r2SCAN+rVV10 predicts that CsCl-type HfCo has a formation energy from the elements of -0.42 eV/atom. Experimentally, HfCo (Pm-3m) has a formation enthalpy of -85.6 kJ/mol (298 K, direct synthesis calorimetry).